Formula	Symmetry	System	Method	Cell volume per atom [Å³/atom]	measured
orthorhombic CrMoN₂ (chromium molybdenum nitride)	Pmm2	ε_biax = -1% in the (001) plane	PBE	9.0	-
cubic AuPdZn₂ intermetallic	Fm3̄m	-	PBE	15.3	-
tetragonal ordered Si₀.₅Ge₀.₅O₂	I4₁md	uniaxial [001] strain of -1%	rigid-ion Morse (force field)	8.9	-
monoclinic Bi₂Ge₂SeTe₄	Cm	-	LDA	30.2	-
B20 MnSi	P2₁3	-	LDA	10.9	volume 11.82 Å³/atom (diffraction)
AuC6	P6/mmm	at 12 GPa	PET-OMAD-S (machine-learned potential)	9.9	-
α-Sn	-	-	r²SCAN+D3(BJ)	34.8	volume 34.19 Å³/atom (diffraction)
tetragonal FeCoB₂ (iron cobalt boride)	I4̄m2	uniaxial [100] strain of +0.5%	PET-OMat-S (machine-learned potential)	7.9	-